Simulation summary

ScY3Ga2N6 [P3m1] was studied in DD-RSH-CAM, where its theoretical bandgap energy equals 2.35 eV.
Within B1WC, RuAsSe [P21/c] is found to have a theoretical bandgap energy of 1.41 eV.
tetragonal CuAuAgIn [I-4m2, #119] (with the lattice vectors of PdAuAgIn) was studied in hybrid DFT (HSE06), where its theoretical bandgap energy equals 0.00 eV.
Within r²SCAN+rVV10, rhombohedral Mg2Pb3S5 [R-3m, #166] (+2% [1-100] uniaxial strain, lateral dimensions fixed) is found to have a theoretical bandgap energy of 0.55 eV.
Within hybrid DFT (HSE06), monoclinic ZnC2N2S2 [C2/m, #12] is found to have a theoretical bandgap energy of 4.41 eV.
trigonal CsRb2At3 [P-3m1, #164] was studied in AM05, where its theoretical bandgap energy equals 3.10 eV.
trigonal FrK2F3 [P-3m1, #164] (uniaxially strained by -1.2% along [0001]) was studied in hybrid DFT (HSE06), where its theoretical bandgap energy equals 7.08 eV.
trigonal NaLi2ScP2 [P-3m1, #164] was studied in PBEsol+SOC, where its theoretical bandgap energy equals 0.21 eV.
Within BEEF-vdW, monoclinic TaNb2N3 [Cm, #8] is found to have a theoretical bandgap energy of 0.00 eV.
tetragonal W2Ru3Al [P4/mmm, #123] was studied in hybrid DFT (HSE06), where its theoretical bandgap energy equals 0.00 eV.
Sr2TiGeO6 [C2/m] (on the lattice of Sr2TiSnO6) was studied in HISS, where its theoretical bandgap energy equals 4.73 eV.
Within DFT (r2SCAN), InAlSe3 [Cc] is found to have a theoretical bandgap energy of 1.73 eV.
trigonal YScCTe [P-3m1, #164] (with the lattice vectors of YScCSe) was studied in hybrid DFT (HSE06), where its theoretical bandgap energy equals 0.00 eV.
Within hybrid DFT (HSE06), tetragonal ordered Sn0.3Si0.7 [I-4m2, #119] (uniaxially strained by +3% along [110]) is found to have a theoretical bandgap energy of 0.00 eV.
Experiment gives unstrained MoP2 (orthorhombic Cmc21) a band gap of 0 eV (metallic, no gap). orthorhombic molybdenum diphosphide [Cmc21, #36] (uniaxially strained by -0.5% along [100]) was studied in DFT (r2SCAN), where its theoretical bandgap energy equals 0.00 eV.
Within HSE12s, L10 iron platinum is found to have a theoretical bandgap energy of 0.00 eV.